Simulation summary

Q: What does DFT-PBEsol give for In₅As₄Sb [R3m, no. 160] (remark: without LO-TO splitting)?
A: The maximum zone-center phonon frequency (no LO-TO splitting) is 217 1/cm.

Task: estimate the rVV10+SOC result for TaV₂S₆ [R3̄, no. 148].
Answer: DOS within ~0.2 eV of E_F 0.602 states/eV per atom, maximum spin magnetic moment on a single atom 1.047 μ_B and max. abs. orbital moment on a single atom 0.011 μ_B

Q: What does DFT-HSE06 give for YLuB2 [P-1]?
A: The V/N is 17.7 A^3/atom.

Q: What does DFT (LDA) give for digallium pentatelluride [I4/m, no. 87] (uniaxially strained by +2.25% along [100])?
A: The calculated band gap is 0.73 eV.
Experimentally, Ga2Te5 (I4/m) has a smallest direct gap of 1.36 eV (film, optical absorption corrected for scattering).

Q: What does MACE-MPA-0 (machine-learned potential) give for PdAg4Sn [C2/m]?
A: The bulk modulus is 81 GPa.

Q: What does DFT-PBEsol give for Be₂Cd₃STe₄ [Imm2, no. 44] (remark: doubtful)?
A: The relative permittivity ε_r (electronic contribution, averaged over directions) is 8.285 and the isotropically averaged refractive index n(λ → ∞) is 2.878.

Q: What does DFT-r2SCAN give for PbGe4SSe4 [R3m]?
A: The elastic stiffness constant C13 is 22.60 GPa, the elastic stiffness constant C33 is 29.55 GPa, the elastic stiffness constant C44 is 25.06 GPa, the ν_VRH is 0.242, the longitudinal wave speed c_L in a polycrystal is 3.283 km/s and the shear sound speed (polycrystalline) is 1.916 km/s.

Task: estimate the DFT-PBEsol result for CaAuPtGe₂ [I4̄m2, no. 119] (remark: without LO-TO splitting).
Answer: maximum zone-center phonon frequency (no LO-TO splitting) 249 1/cm

Task: estimate the rVV10 result for NbCu₃ [Pm3̄m, no. 221].
Answer: bulk modulus 144 GPa

Task: estimate the DFT-PBEsol result for MgAgSeSO₆ [Cm, no. 8].
Answer: shear sound speed (polycrystalline) 2.265 km/s and Θ_D (elastic) 312.4 K

Task: estimate the PET-OMAD-S (machine-learned potential) result for HfZrB₄ [P6/mmm, no. 191].
Answer: V/N 9.9 A^3/atom

Q: What does PET-MAD-S 1.6+D3(BJ) (machine-learned potential) give for 1T-hafnium disulfide?
A: The average κ_L at 300 K is 12.12 W m-1 K-1, the in-plane (⊥ c) lattice thermal conductivity at 300 K is 17.22 W m-1 K-1, the c-axis component of the lattice thermal conductivity tensor at 300 K is 1.928 W m-1 K-1 and the κ_l,avg (300 K, no isotope scattering) is 12.23 W m-1 K-1.